Simulation summary

As measured, SrFCl (P4/nmm) has a volume of 19.74 Å³/atom (diffraction). matlockite-type SrFCl (space group P4/nmm) was studied in PBEsol, where its volume equals 19 Å³ per atom.
Within optB88-vdW, HfTaCSn (space group Pmm2) (remark: doubtful: it includes the strain energy of another functional's geometry) is found to have a formation energy of 0.6 eV per atom.
CsPt2Se3 (space group R-3m) (+2% biaxial strain in the (10-10) plane) was studied in PET-OMat-S (machine-learned potential), where its energy relative to the unstrained cell equals 3.428 meV/atom and its mean in-plane stress, positive in tension equals 0.888 GPa.
ordered WS0.5Se0.5Te (space group P3m1) ((0001) plane strained biaxially by -3%) was studied in GW (G0W0 from PBE), where its calculated smallest direct gap equals 1.729 eV.
Al3P2As (space group C222) (+0.8% biaxial strain in the (001) plane) was studied in GLLB-SC, where its calculated band gap equals 2.4 eV.
ordered Ta0.5Nb0.5N (space group Pc) was studied in PBE, where its calculated smallest direct gap equals 0.780 eV.
ordered GaTe0.25Se0.5S0.25 (space group P3m1) was studied in PET-MAD-S 1.6+D3(BJ) (machine-learned potential), where its bulk modulus equals 34 GPa.
Experimentally, unstrained ZnS (phase not stated) has a hole mass of 0.58 m_e (300 K, zincblende and wurtzite not distinguished). Within LDA, 4H-ZnS (space group P63mc) (+1.5% biaxial strain in the (0001) plane, other dimensions held) is found to have a hole mass (harmonic mean over directions) of 0.368 m_e, an energy relative to the unstrained cell of 5.266 meV/atom and a mean in-plane stress, positive in tension of 2.902 GPa.
MgCdAl4O8 (space group F-43m) (-3% biaxial strain in the (001) plane) was studied in PBE, where its density equals 4.383 g/cm³, its mean distance to the nearest neighbour equals 1.930 Å, its shortest distance from Cd to its first shell of neighbours equals 2.080 Å, its longest distance from Cd to its first shell of neighbours equals 2.080 Å and its strain normal to the (001) plane equals 3.709 %.
NbSiO4 (space group I-4m2) was studied in PBE (remark: doubtful: it includes the strain energy of another functional's geometry), where its formation energy equals -2.3 eV per atom.
WMo3S6Se2 (space group Pm) (+0.5% uniaxial strain along [010]) was studied in r2SCAN+D3(BJ), where its volume equals 19 Å³ per atom.
Within PBE+U, PbFe2TiO6 (space group R3) (in the unit cell of BaFe2TiO6) is found to have a largest spin moment on one atom of 4.125 μB.